Calculated properties

Compound	Space group	experiment	Theory	Mean atomic volume [Å³/atom]
Sc3AsSeS	Imm2	-	BEEF-vdW	19.9
SrRh₂Ga₂	Fddd, orthorhombic	-	PET-OMat-S (machine-learned potential)	21.0
Gd₂Co₂B₃C	P1, triclinic	-	r2SCAN meta-GGA	13.3
ordered BaMgSi₀.₅Ge₀.₅	Pmc2₁, orthorhombic	-	mBEEF	27.9
C49 ZrSi₂	-	volume 16.79 Å³/atom (diffraction)	r2SCAN meta-GGA	16.8
ZrTeSe₄	P2/m, monoclinic	-	SevenNet-0+D3(BJ) (machine-learned potential)	25.6
Te4AsP3S2	Cm	-	r2SCAN+D3(BJ)	26.1
Fe3Co2	P4/mmm	-	MEAM (force field)	11.7
SrPtAs	P-6m2	-	r2SCAN meta-GGA	23.6
PtPd6Au2	C2/m	-	SevenNet-l3i5 (machine-learned potential)	16.0
TaIrNiZn	I-4m2	-	PET-OMat-S (machine-learned potential)	14.2
Ga₂GeTe	I4̄2d, tetragonal	-	r2SCAN meta-GGA	26.5
Fr3RbAg4	Pmmm	-	HSE06 hybrid DFT	47.5
Mn₃CoSi	P2₁3, cubic	-	DFT (PBEsol)	10.6
YAuO₂	R3̄m, rhombohedral	-	MACE-MPA-0 (machine-learned potential)	17.1
PbZrF6	Cmme	-	HSE06 hybrid DFT	14.3
Bi3SbGa2Te9	Cm	-	rVV10	34.5
BaGaGeSb₃	P2₁/m, monoclinic	-	PET-OMat-S (machine-learned potential)	31.8
Ni2In3Sn	Pn-3m	-	HSE06 hybrid DFT	19.5
In3GaSb4	Amm2	-	DFT (PBEsol)	35.0
CdHfN₂	P3m1, trigonal	-	r2SCAN meta-GGA	13.6
Hf₄Zr₂CO₂	C2/m, monoclinic	-	r2SCAN meta-GGA	15.8
ordered Ba₀.₅Sr₀.₅HfO₃	Pm, monoclinic	-	DFT-LDA	19.2
Pd₆Au₄MgAl	Amm2, orthorhombic	-	r2SCAN meta-GGA	15.8